PET-MAD-S 1.6 (machine-learned potential) run on B3PAsSb (#156), at a pressure of 4 GPa finished: atomic volume = 14.0 Å³ per atom
r2SCAN run on HfPtSi (#216), at a pressure of 10 GPa finished: atomic volume = 17.7 Å³ per atom; vs observed: HfPtSi (Pnma) at ambient pressure: volume 15.91 Å³/atom (diffraction)
vdW-DF2 run on Zr3Ti3CoSe2 (#189) finished: atomic volume = 18.7 Å³ per atom
r2SCAN run on Y2Ni2Te (P-6m2) finished: atomic volume = 22.2 Å³ per atom
BEEF-vdW run on tin ditelluride (#164) finished: atomic volume = 32.9 Å³ per atom
HISS run on NbCuSe2 (P63mc) finished: atomic volume = 18.6 Å³ per atom
r²SCAN+D4+SOC run on Be3Cd3SeTe5 (P3m1) finished: atomic volume = 27.4 Å³ per atom
LDA run on MgGe2 (#166) finished: atomic volume = 20.1 Å³ per atom
r²SCAN+D3(BJ) run on 1T-hafnium(IV) sulfide (#164) finished: atomic volume = 22.2 Å³ per atom
SCAN run on cubic mercury(II) telluride (#216) finished: atomic volume = 34.1 Å³ per atom; vs observed: volume 33.70 Å³/atom (diffraction)
PBEsol run on Sc4Cu3Ru (Im-3m) finished: atomic volume = 16.4 Å³ per atom
LDA run on Tl2SBr5Cl (#107) finished: atomic volume = 26.1 Å³ per atom
r2SCAN run on Rb2ZrClI3Br2 (#8) finished: atomic volume = 39.2 Å³ per atom
TM run on CrTiWN3 (#156) finished: atomic volume = 9.4 Å³ per atom
HSE06 run on Cs2VF4 (#139) finished: atomic volume = 19.5 Å³ per atom
r2SCAN run on Ti2H (C2/m) finished: atomic volume = 11.9 Å³ per atom